Calculated properties

formula; symmetry; case; lab value; method; remark; result
CdS2TeZn2 (11-20); P3m1; d_slab = 8.1 Å; -; WC; -; electron affinity 3.7 eV
InAl2Ga2Sb5; Imm2; -; -; r2SCAN+D4; -; "hole mass (harmonic mean over directions) 0.120 m_e; median energy of the optical transitions 3.538 eV"
BaIr2O12Ru2Sr; C2; -; -; r2SCAN; doubtful; "mean distance from Sr to its 6 nearest neighbours 2.598 Å; mean distance from Ba to its 6 nearest neighbours 2.643 Å"
GeS5Sc5 (010); C2/m; d_slab = 7.8 Å; -; PBEsol; -; density of states within about 0.2 eV of the Fermi level 0.308 states/eV per atom
Rh2Sn (001); Pnma; d_slab = 16.0 Å; -; r2SCAN; -; density of states within about 0.2 eV of the Fermi level 0.809 states/eV per atom
Bi3Ca5; P6_3/mcm; -; -; HSE06; -; density of states within about 0.4 eV of the Fermi level 0.230 states/eV per atom
Cl6CrNaTl2; P-3m1; -; -; r2SCAN+rVV10; -; net moment 0.3 μB/atom
Br2Cl2I2Rb2Te; C2/m; -; -; HSE06; doubtful; mean electron mass 0.64 m_e
Hf4O; Fdd2; (110) surface, 14.9 Å film; -; r2SCAN+rVV10; -; density of states within about 0.2 eV of the Fermi level 0.676 states/eV per atom
Br6Ge2Pb; -; neutral vacancy on the bromine sublattice (next to 2 Ge and 1 Pb) in a sheet, 27-atom simulation cell; -; r2SCAN; -; largest spin moment on one atom 0.280 μB
Ca2GeP2; Cmc21; (100) surface, 7.6 Å film; -; r2SCAN+D3(BJ); -; calculated smallest direct gap 0.801 eV
IrNiO4 (001); P2/c; d_slab = 5.0 Å; -; HISS; -; net moment 0.2 μB/atom
FeSc5 (110); C2/m; d_slab = 12.2 Å; -; PBEsol; -; work function 2.9 eV
GePd3Y4; Pmm2; neutral vacancy on the germanium sublattice, 32-atom cell, μi = μi(pure element); -; MACE-MPA-0 (machine-learned potential); -; defect formation energy 2.0 eV
Ta3Mo2; I4/mmm; Mn substituting for Mo, 1 in 10; -; LDA; doubtful: it includes the strain energy of another functional's geometry; substitution energy 0.1 eV
Cr2Hf2N5Ti; R-3m; neutral vacancy on the titanium sublattice, 40-atom cell, μi = μi(pure element); -; r2SCAN; -; defect formation energy 2.4 eV
FePd8; I4/mmm; -; -; PBEsol; -; "density of states within about 0.2 eV of the Fermi level 1.027 states/eV per atom; spin polarisation near the Fermi level -21.08 %; shear modulus (Hill average) 71.16 GPa; Young's modulus (Hill average) 191.1 GPa; elastic constant C11 320.1 GPa; elastic constant C12 113.5 GPa"
BeO; P42/mnm; As substituting for Be, 1 in 16; undoped BeO (wurtzite, P63mc): band gap 10.6 eV; r2SCAN+D4; doubtful; calculated widest gap near the Fermi level 1.691 eV
disilicon carbide (Si2C); Cm; sulfur replacing carbon (site 1 of 4), 1-in-12 replacement; -; mBEEF; doubtful: it includes the strain energy of another functional's geometry; substitution energy 1.3 eV
In2LiSr3; P2/m; -; -; MACE-MPA-0 (machine-learned potential); -; "shear modulus (Hill average) 15.69 GPa; Young's modulus (Hill average) 38.29 GPa; Poisson's ratio (Hill average) 0.220; longitudinal speed of sound in a polycrystal 3.315 km/s; transverse speed of sound in a polycrystal 1.986 km/s; elastic Debye temperature 200.5 K"
In4AlP4Sb; Imm2; neutral Li interstitial, 30-atom cell, from the pure elements; -; r2SCAN; -; defect formation energy 0.3 eV
Au3PtY4; Pmm2; neutral vacancy on the yttrium sublattice (next to 5 Au and 2 Pt), 32-atom simulation cell; -; r2SCAN; -; density of states within about 0.4 eV of the Fermi level 0.635 states/eV per atom
MnS4Y2; I4_1/amd; lanthanum replacing yttrium, 1-in-8 replacement; -; r2SCAN; -; "net spin moment of the cell 20 μB; largest spin moment on one atom 4.446 μB"
ordered Ga0.5Al0.5Bi; R3m; antimony replacing bismuth (next to 3 Al and 1 Ga), 1-in-14 replacement; -; HSE06; doubtful: it includes the strain energy of another functional's geometry; substitution energy -0.5 eV